Calculated properties

Within r2SCAN meta-GGA, B6 Sb1 [#166] is found to have a V/N of 10.4 Å³ per atom.
Within HSEsol, Ba2 O6 Ti1 Zr1 [#225] is found to have a calculated min. direct gap of 3.665 eV.
A 2D slab of C2 Nb1 Sb1 (uniaxial strain of -1.2% in the sheet plane, transverse to the shortest primitive vector) was studied in DFT (PBE) (remark: doubtful), where its IP equals 5.89 eV.
Mn1 Pd2 Pt2 Ru3 [#47] was studied in DFT-LDA (remark: not the ground state), where its magnetization M equals 0.12 μB/atom.
Within DFT (PBE), a 2D slab of S1 Se1 Sn1 is found to have a heat of formation of -0.35 eV per atom.
KNbO3 [Pm-3m] (-1.6% uniaxial strain along [111]) was studied in DFT (PBE), where its V/N equals 12.9 Å³ per atom. In the lab, unstrained KNbO3 (P4mm) shows a volume of 12.98 Å³/atom (diffraction).
In1 Pd1 Sn4 Y2 [#123] (+3% strain applied along the [110] axis) was studied in DFT (PBEsol), where its mean lateral strain ε_lat equals -1.000 %.
Within PET-OMat-S (machine-learned potential), Al10 Cr1 Ta1 [#149] is found to have a polycrystalline shear modulus in the Voigt-Reuss-Hill approximation of 73.36 GPa, a Hill-averaged Young's modulus of 176.6 GPa, a single-crystal elastic constant C11 of 180.5 GPa, a single-crystal elastic constant C12 of 45.60 GPa, a single-crystal elastic constant C13 of 60.58 GPa and a single-crystal elastic constant C33 of 201.5 GPa.